Within GGA-PBE, NaCl-type SrS is found to have a calculated smallest valence-to-conduction band gap at the same k-point of 2.979 eV. As measured, it has a smallest direct gap of 4.83 eV (NaCl type, single crystal, 2 K, direct gap at X point).
Ba3ZrSn2O9 (No. 164) was studied in GGA-PBEsol, where its electron band mass equals 0.32 m₀.
Within r²SCAN, a two-dimensional crystal of MoSSe (+3% biaxial strain in its plane) is found to have a hole effective mass mh* harmonically averaged over directions of 1.726 m₀, a strain-induced change in total energy of 26.03 meV per atom and an average in-plane stress (tensile positive) of 4.293 N/m.
Within PBE+D3, Cd3In2GeO8 (No. 8) (-0.5% biaxial strain in the (001) plane) is found to have a calculated smallest valence-to-conduction band gap at the same k-point of 0.576 eV.
Within SevenNet-0 (machine-learned potential), Sr2TiBiO6 (No. 123) is found to have a volume of 14.5 Å³ per atom.
Within PBE+D3, Ge3Si3N8 (No. 146) (-3.6% uniaxial strain along [0001], other dimensions held) is found to have an electron band mass of 0.44 m₀.
Within WC, RuCo3Ag2 (Pmmm) (on the lattice of RuCo3Ni2) is found to have a calculated VBM–CBM gap of 0.00 eV.
Ru2GeSi (P21) (+1.6% uniaxial strain along [001]) was studied in GGA-PBEsol, where its strain-induced change in total energy equals 1.718 meV per atom and its uniaxial stress (tension positive) equals 2.576 GPa.
HfRuSi (No. 189) was studied in PET-OMat-S (machine-learned potential), where its volume equals 15.7 Å³ per atom.
AgCu2Sn (No. 6) was studied in PET-OMAD-S (machine-learned potential), where its isotropic shear modulus μ (Hill approximation) equals 32.84 GPa, its Young's modulus E in the Hill approximation equals 89.24 GPa, its Poisson's ratio from the Hill-averaged bulk and shear moduli equals 0.359, its polycrystalline longitudinal sound velocity equals 3.946 km/s, its transverse sound velocity vt of the polycrystalline aggregate equals 1.852 km/s and its θD from the mean sound velocity equals 249.8 K.
Within WC, HfTa2Nb2C5 (R-3m) is found to have a DOS within ~0.2 eV of EF of 0.272 states/eV per atom.
Within PBE+D3(BJ), In4Se3S (No. 8) (-3% biaxial strain in the (100) plane) is found to have a calculated VBM–CBM gap of 0.93 eV.
Ta6AlSnC4 (No. 187) was studied in rev-vdW-DF2 (remark: doubtful: it includes the strain energy of another functional's geometry), where its heat of formation equals -0.57 eV/atom.
Li6O2ClBr (P4/mmm) (+2% biaxial strain in the (001) plane) was studied in r²SCAN, where its perpendicular strain ε⊥ along the (001) normal equals -1.283 %.
wurtz-stannite Li2CdSnS4 (-1.5% biaxial strain in the (010) plane) was studied in HSE06@PBE, where its calculated smallest valence-to-conduction band gap at the same k-point equals 3.046 eV. In the lab, unstrained Li2CdSnS4 (Pmn21) shows a band gap of 3.26 eV (powder, diffuse reflectance).
Within r²SCAN, ScAlN2 (No. 166) (R-3m order with 12% unlike pairs) is found to have a density of 4.213 g/cm3, a nearest-neighbor distance averaged over all atoms of 2.135 angstrom, a unit-cell parameter a of 3.028 angstrom and a cell parameter along the c axis of 59.52 angstrom.